Calculated properties

compound	space group	case	theory	remark	result	expt.
Cu3Ga3SiSe8	P-4	-	LDA	doubtful: it includes the strain energy of another functional's geometry	E_f -0.43 eV/atom	-
O₂S₂Sr₂Zr	I4/mmm	-	TASK	-	calculated bandgap energy 3.47 eV	-
P₄S₇Sn	P3̄m1	-	SCAN+rVV10	-	E_f 0.01 eV/atom	-
BiTe2	C2/m	-	PET-OMat-S (machine-learned potential)	-	E_f -0.15 eV/atom	-
CdSe₃Zn₂	Cmc2₁	-	r2SCAN	without LO-TO splitting	highest phonon wavenumber at q = 0 (without LO–TO splitting) 216 cm^-1	-
YCrFeCoC	Pmmm	-	PBEsol	-	magnetization M 0.41 μB per atom	-
Co₅Cu₂	Immm	-	HSE06	doubtful: it includes the strain energy of another functional's geometry	E_f 0.02 eV/atom	-
Ag2ZnSnS4	I-42m	at 3 GPa	PET-OMAD-S (machine-learned potential)	-	atomic volume 21.3 Å3/atom	-
Ba₅In	P4/mmm	-	r2SCAN	-	lattice constant a 4.344 Å; unit-cell parameter c 18.13 Å; crystal density 3.891 g cm⁻³; mean nearest-neighbour distance 3.996 Å; minimum first-shell coordination distance d_min of In 3.648 Å; d_max from In to its first coordination shell 3.648 Å	-
Hf2V3Rh	R-3m	-	OFR2	-	atomic volume 15.9 Å3/atom	-
CaNiO₂	P4/mmm	under 12 GPa pressure	r2SCAN-L	doubtful: the average over energy may be far from the value at the Fermi level itself, and can even change the other way	density of electronic states g(E) within roughly 0.2 eV on either side of the Fermi level 0.505 states/eV per atom	-
Hf2TiGe2	P4/mbm	-	PET-OMat-S (machine-learned potential)	-	lowest Γ-point phonon frequency excluding acoustic modes (imaginary reported as negative) 78.61 cm^-1	-
Mg2Zn3O5	Imm2	-1.5% biaxial strain in the (001) plane	PBEsol	-	calculated E_g^dir 1.507 eV	Zn0.6Mg0.4O (alloy, wurtzite, P63mc): optical gap 4.35 eV (film, 298 K, direct-gap plot, excitonic edge, barrier layer, optical transmittance)
MoTe₈TiW₂	P3m1	-	r2SCAN+rVV10	-	atomic volume 26.3 Å3/atom	-
Mg₂Se₄Sn	Fd3̄m	ε_biax = +0.8% in the (001) plane	MS0	-	calculated bandgap energy 0.00 eV	-
AlAu₇	I4/mmm	-	PBEsol	-	E_f -0.13 eV/atom	-
Cs2PbF2I4	I4/mmm	-	PBEsol	doubtful: the gap is so narrow that the bands may be inverted	average electron effective mass 0.34 m₀	-
La₂NiPdPt₈	P6₃/mmc	-	r2SCAN	-	crystal density 15.24 g cm⁻³; mean nearest-neighbour distance 2.716 Å; lattice constant a 5.397 Å; unit-cell parameter c 17.31 Å	-
AgMgP	P4/nmm	-	BEEF-vdW	-	lowest Γ-point phonon frequency excluding acoustic modes (imaginary reported as negative) 52.23 cm^-1	-
P₃SbSe₆	P2₁/m	-	rev-vdW-DF2	doubtful: the gap is so narrow that the bands may be inverted	average electron effective mass 0.19 m₀	-
Mo₃O₁₂W	Cm	ε_biax = +2% in the (001) plane	r2SCAN+rVV10	doubtful	orientationally averaged effective hole mass (harmonic average) 1.828 m₀	-
KO₃Ru	P2₁/c	ε_biax = +0.5% in the (001) plane	PBEsol	doubtful: the cell isn't fully relaxed	magnetization M 0.05 μB per atom	-
KLiRbSb	P6̄m2	-	SevenNet-l3i5 (machine-learned potential)	-	lowest Γ-point phonon frequency excluding acoustic modes (imaginary reported as negative) 36.12 cm^-1	-
MnPd	P4/mmm	-	PBEsol	-	atomic volume 13.9 Å3/atom	volume 14.84 Å³/atom (diffraction)
CFN₂Nd	Cmcm	-	SevenNet-0 (machine-learned potential)	-	incompressibility 80 GPa	-
tetragonal rutile vanadium dioxide	-	sheared by +2.25% between the [110] and [001] axes	mBEEF	-	magnetization M 0.33 μB per atom	-
Al₂GeMn	P6₃/mmc	-	RPA@r2SCAN	doubtful: it includes the strain energy of another functional's geometry	E_f -0.15 eV/atom	-
S₆SnTaZr	Cm	(001) in-plane biaxial strain of +1%, no out-of-plane cell relaxation	HSE06+D3(BJ)	-	calculated bandgap energy 0.00 eV	-
C₁₀H₆I₆N₂O₂	P1̄	-	HSE06+D3(BJ)	doubtful: it includes the strain energy of another functional's geometry	E_f -0.09 eV/atom	-
Mg₄S₂SeTe	I4̄2m	-	LDA	-	average electron effective mass 0.23 m₀	-
CV₂	P3̄m1	-	SCAN	doubtful: the average over energy may be far from the value at the Fermi level itself, and can even change the other way	density of electronic states g(E) within roughly 0.2 eV on either side of the Fermi level 0.420 states/eV per atom	-
CoNbRh₂	Ama2	-	HSE12	-	calculated bandgap energy 0.00 eV	-